Computed values

crystal & space group & theory & shear modulus [GPa] & Young's modulus [GPa] & Poisson ratio & density [g/cm³] & hydrostatic bulk modulus [GPa] & universal anisotropy index & experimental value \\
\hline
Cr2N & P-31m & r2SCAN & 133 & 320 & 0.20 & 6.36 & 178 & 0.13 & Young's modulus = 313.8 GPa (hexagonal), density = 6.51 g/cm³ (X-ray density), bulk modulus = 275 GPa (powder, synchrotron X-ray diffraction in a diamond anvil cell) \\
Li2CaGeO4 & I-42m & r2SCAN & 51.4 & 130 & 0.27 & 3.66 & 85.4 & 1.1 & - \\
RbLuO2 & R-3m & r2SCAN & 57.7 & 144 & 0.25 & 7.47 & 93.7 & 0.76 & density = 7.6 g/cm³ \\
Ca2Ni4GaSi3 & P-4m2 & r2SCAN & 49.8 & 131 & 0.31 & 5.10 & 116 & 0.58 & - \\
C10H15N3O8 & P1 & r2SCAN+rVV10 & 9.6 & 25.6 & 0.33 & 1.70 & 17.1 & 3.6 & - \\
Li13P4N10Cl3 & Fm-3m & r2SCAN & 41.2 & 104 & 0.26 & 2.30 & 72.6 & 1.9 & - \\
Ba2BiIrO6 & P-1 & r2SCAN & 42.4 & 115 & 0.36 & 8.39 & 137 & 0.30 & - \\
Cs2SiH5F & I4mm & r2SCAN & 8.1 & 21.0 & 0.30 & 3.30 & 17.4 & 0.10 & - \\